Computed values

Experimentally, VIr (P4/mmm) has a volume of 13.79 Å³/atom (diffraction). At the vdW-DF3-opt1 level, VIr [Pmma] shows a volume per atom of 13.6 Å³ per atom.
At the r²SCAN+D3(BJ) level, GaAl3N4 [R3m] shows a volume per atom of 10.6 Å³ per atom.
When WP (Pnma) is measured, the volume is 14.39 Å³/atom (diffraction). According to DFT-r2SCAN, WP [P63/mmc] (started as NiAs type) has a volume per atom of 14.4 Å³ per atom.
According to WC, MgLaPtGe2 [I-4m2] has a volume per atom of 19.9 Å³ per atom.